Simulation summary

gadolinium tungsten oxide (Gd2W4O15) (space group P2_1/c)
functional: r2SCAN+U
volume: 16.3 Å³/atom

trirutile lithium hexafluorogermanate
functional: r2SCAN+rVV10
volume: 9.9 Å³/atom
experimental value: Li2GeF6 (P321): volume = 10.48 Å³/atom (diffraction)

manganese beryllium tin phosphide (MnBe15Sn16P32) (space group P-4)
functional: r²SCAN
volume: 20.1 Å³/atom

Rb2TiTeO6 (space group Fm-3m)
functional: r²SCAN
volume: 12.5 Å³/atom